DFT results

rhombohedral Pb4SnS4Se [R-3m, No. 166], +2% biaxial strain in the (0001) plane
functional: HISS
cell volume per atom: 27.0 Å³ per atom

K3Ta2SbO9 [P-3m1]
functional: r2SCAN+D3(BJ)-ATM
cell volume per atom: 12.5 Å³ per atom

tetragonal MgCdPt2In2 [P-4m2, No. 115]
functional: r²SCAN
cell volume per atom: 21.4 Å³ per atom

trigonal Cu3Y3SeS5 [P31m, No. 157]
functional: PET-OMat-S (machine-learned potential)
cell volume per atom: 23.7 Å³ per atom

Ta5Nb [Cmmm]
functional: r2SCAN+SOC
cell volume per atom: 18.0 Å³ per atom

tetragonal ordered ZnS0.2Se0.8 [I4/mmm, No. 139]
functional: GGA-PBEsol
cell volume per atom: 17.9 Å³ per atom

cubic Sn3InO [Pm-3m, No. 221], +1% biaxial strain in the (001) plane
functional: r²SCAN
cell volume per atom: 23.3 Å³ per atom

CsRbLi2S2 [P4mm]
functional: PBEsol+D4
cell volume per atom: 23.5 Å³ per atom

TiSn2Se6 [C2/m], -2% biaxial strain in the (001) plane
functional: r2SCAN+rVV10
cell volume per atom: 24.5 Å³ per atom

hexagonal NaZnAs [P-6m2, No. 187]
functional: GGA-PBEsol
cell volume per atom: 22.5 Å³ per atom

trigonal bismuth sulfide iodide (BiSI) [P3m1, No. 156]
functional: vdW-DF3-opt1
cell volume per atom: 31.9 Å³ per atom
observed: BiSI (Pnma): volume 29.62 Å³/atom (diffraction)

tetragonal Ag2CdSnTe4 [I-42m, No. 121]
functional: r²SCAN
cell volume per atom: 34.0 Å³ per atom

monoclinic KRbI2O6 [Pm, No. 6]
functional: MACE-MPA-0 (machine-learned potential)
cell volume per atom: 19.5 Å³ per atom

monoclinic Pb2MgSnSe4 [P2/m, No. 10]
functional: HSE
cell volume per atom: 26.7 Å³ per atom

orthorhombic VMo [Imma, No. 74]
functional: GGA-PBEsol
cell volume per atom: 14.1 Å³ per atom

tetragonal SrCo2B2N [I4/mmm, No. 139], at 5 GPa
functional: HSE
cell volume per atom: 10.5 Å³ per atom